Computed values

We ran PBEsol on a substitutional Cu impurity at the Fe site (next to 8 Co) in Fe₅Co₄Ni in P4/mmm, No. 123 (10% Cu doping) and found that its density of states within about 0.4 eV of the Fermi energy is 0.843 states/eV per atom, its near-EF spin polarization is -57.01 %, its total magnetic moment per cell is 38.73 μB and its largest on-site spin moment is 2.688 μB.

When a (1 1 0) slab of CuInTe₂ in I4̄2d, No. 122 (t_film = 6.6 Å) is calculated with RPBE (remark: doubtful: this method may have relaxed the cell to another structure than the given one), the calculated Eg (direct) is 1.048 eV. When bulk CuInTe2 (I-42d) is measured, the band gap is 1.06 eV.

When I substituting for Te (site 1 of 4) in NbWSe2Te2 in P3m1 (1 in 12) is calculated with PBE (remark: doubtful: the average over energy may be far from the value at the Fermi level itself, and can even change the other way), the density of states within about 0.4 eV of the Fermi energy is 0.473 states/eV per atom.

When a neutral vacant Cr site in A15 Cr₃Ge (32-atom host supercell) is calculated with PBEsol, the average outward displacement of the defect's nearest neighbors is -0.018 Å and the greatest distance moved by any host atom is 0.111 Å.